PET-MAD-S 1.6 (machine-learned potential) gives SrMg2Au2Pb2 in R-3m (remark: without LO-TO splitting) a top zone-centre optical mode of 236 1/cm. DFT (PBEsol) predicts that Mg3Zn2S2Te3 in Imm2 has a V/N of 27 Å^3/atom. DFT (r2SCAN) predicts that WNb4 in C2/m has a lattice constant a of 13.47 angstrom, a b of 4.622 angstrom, a unit-cell parameter c of 2.833 angstrom, a volumetric mass density of 10.56 g cm⁻³, a nearest-neighbor distance averaged over all atoms of 2.799 angstrom and a ∠(a, c) of the conventional cell of 98.02 °. DFT (PBEsol) predicts that FeNi5As in P4/mmm (at 5 gigapascals) has a net spin moment of 0.7 Bohr magnetons per atom. HISS gives ordered Ta0.5Nb0.5Ru2 in P-3m1 (lattice fixed to that of TaNbCo4) a density of electronic states g(E) within roughly 0.4 eV on either side of the Fermi level of 0.627 states/eV per atom. hybrid DFT (HSE06) gives Ni2ZrSnO6 in R3 (alternating spin-up and spin-down (0001) planes) a net spin moment of 0.0 Bohr magnetons per atom. MACE-MPA-0 (machine-learned potential) predicts that NbSe in Cmcm has a bulk modulus B_0 of 165 GPa. hybrid DFT (HSE06) gives PbCd2ZnSe4 in Cm a formation energy from the elements of -0.7 eV/atom. PET-MAD-S 1.6 (machine-learned potential) predicts that Mg2Hg2ZnTe5 in R3m (remark: without LO-TO splitting) has a top zone-centre optical mode of 211 1/cm. DFT-LDA predicts that ordered CdSe0.5Te0.5 in Pmmn has a density of electronic states g(E) within roughly 0.2 eV on either side of the Fermi level of 0.377 states/eV per atom. DSH predicts that ZnGaNO in Pca21 has a calculated E_g^dir of 3.144 eV. TASK predicts that SrSbAsO6 in P312 (shear strain of +4.5% between the [1-100] and [0001] directions) has a median ħω of optical transitions of 12.01 eV. DFT (r2SCAN) predicts that YRu in P6_3/mmc has a V/N of 23 Å^3/atom. hybrid DFT (HSE06) gives Ni7PdAl4 in Pm a density of electronic states g(E) within roughly 0.4 eV on either side of the Fermi level of 0.370 states/eV per atom. DFT (PBEsol) gives Ga3BAs4 in Cm a v_t (polycrystal) of 3.091 km s⁻¹ and a Θ_D (elastic) of 373.4 K. PET-OMat-S (machine-learned potential) gives PuRh3 in Pm-3m (biaxially strained by +1.2% in the (111) plane) a V/N of 17 Å^3/atom. Experiment gives unstrained PuRh3 (Pm-3m) a volume of 16.51 Å³/atom (diffraction). DFT (r2SCAN) predicts that Ba2IrRhBi2F2 in P-4m2 has a density of electronic states g(E) within roughly 0.2 eV on either side of the Fermi level of 0.546 states/eV per atom. DFT (r2SCAN) predicts that Cu2ZnSiSe4 in Pmn2_1 has a strong optical absorption onset E_onset at 10 μm⁻¹ of 2.566 eV, a reflectivity R(λ = 589 nm) of 27.21 %, an optical constant n at 589 nm of 3.162, an optical constant n at 193 nm of 2.255 and an absorption index k at 193 nm of 1.979. DFT-LDA predicts that MgHg2S3 in Cc (remark: doubtful: it includes the strain energy of another functional's geometry) has a formation energy from the elements of -0.7 eV/atom. DFT (PBEsol) gives CdGeS2 in P4/mmm (lattice fixed to that of MgGeS2) a c33 of 222.4 GPa, a c44 of 29.32 GPa, a Poisson's ratio (Hill) of 0.307, a longitudinal sound velocity v_l (polycrystalline) of 5.352 km s⁻¹, a v_t (polycrystal) of 2.824 km s⁻¹ and a Θ_D (elastic) of 357.2 K. r2SCAN+rVV10 gives MgSn5O6 in P4mm (at 3 gigapascals) a V/N of 16 Å^3/atom. hybrid DFT (HSE06) predicts that MnAl in Pm-3m has a net spin moment of 1.7 Bohr magnetons per atom. hybrid DFT (HSE06) predicts that Fe7Cu in Fm-3m has a net spin moment of 2.7 Bohr magnetons per atom. WC gives ZnSe in I4/m a calculated E_g^dir of 1.421 eV. In experiments on ZnSe (sphalerite, F-43m), the band gap is 2.58 eV (at Γ). DFT (PBEsol) gives Y4Ir7Pb6 in Im-3m a V/N of 20 Å^3/atom. DFT (r2SCAN) gives Ni4Cu5 in I4/mmm a net spin moment of 0.2 Bohr magnetons per atom. AM05 gives Ni2CoCuSn4 in P-3m1 (remark: doubtful: it includes the strain energy of another functional's geometry) a formation energy from the elements of -0.2 eV/atom. DFT (r2SCAN) predicts that Au3TaTe4 in P-42m (biaxially strained by +2% in the (001) plane) has a V/N of 30 Å^3/atom. DFT (PBEsol) predicts that V5Ru4Co in P4/mmm (-2.25% biaxial strain parallel to (001), zero out-of-plane strain) has a net spin moment of 0.2 Bohr magnetons per atom. DFT (r2SCAN) predicts that Cd7S2SeTe4 in R3m (remark: doubtful: the result may have an error that comes from the set-up or the analysis) has an average first-shell bond length around the Cd site of 2.919 angstrom. rev-vdW-DF2 predicts that MgHfO3 in P4mm has a calculated band gap of 2.0 eV. hybrid DFT (HSE06) predicts that Hf2TiPd4P4 in Pm (-2.25% uniaxial strain along [001]) has a calculated band gap of 0.0 eV.